DFT results

Ni3Sn2Bi2 (space group C2/m, monoclinic), +1.5% equibiaxial strain in (001) / PET-OMat-S (machine-learned potential) / E_strain: 2.992 meV/atom / ⟨σ_∥⟩ (tension positive): 1.577 GPa
zinc-blende ZnS / DFT (LDA) (remark: without LO-TO splitting) / ω_max(Γ): 290 cm⁻¹ [observed: highest zone-centre phonon 277.5 cm⁻¹ (16 K, Raman scattering)]
Al2AsSb (space group P3m1) / MACE-MPA-0 (machine-learned potential) / elastic modulus C44: 25.20 GPa / VRH Poisson's ratio: 0.304 / H_V (empirical estimate): 4.200 GPa / polycrystalline longitudinal elastic wave velocity v_l: 5.011 km s⁻¹ / v_t (polycrystal): 2.658 km s⁻¹ / Debye characteristic temperature from elastic data: 296.9 K
Ca2ZnBi2 (space group Ibam, orthorhombic) / PBE+D3(BJ) / lowest q = 0 optical phonon frequency ν_opt (minus sign if imaginary): 45.04 cm⁻¹
SnMoSe4 (space group P2/m) / rev-vdW-DF2 / unit cell dimension a: 5.733 Å / lattice constant b: 3.563 Å / cell length c: 6.908 Å / theoretical density: 6.251 g/cm^3 / average nearest-neighbor distance ⟨d_NN⟩: 2.582 Å / angle β between the conventional lattice vectors a and c: 92.89 °
AuAlS2 (space group P-3m1, trigonal) / MACE-MPA-0 (machine-learned potential) / elastic modulus C11: 104.5 GPa / elastic modulus C12: 74.24 GPa / elastic modulus C13: 77.41 GPa / elastic modulus C33: 163.5 GPa / elastic modulus C44: -103.1 GPa
Mg3CuS4 (space group P-6m2, hexagonal) / DFT (PBEsol) / heat of formation: -1.02 eV/atom
Cd4HgTe5 (space group Imm2, orthorhombic) / HSE06@PBE / calculated E_gap: 1.01 eV [observed: Cd4HgTe5 (alloy, F-43m): band gap 1.05 eV (300 K, optical transmission)]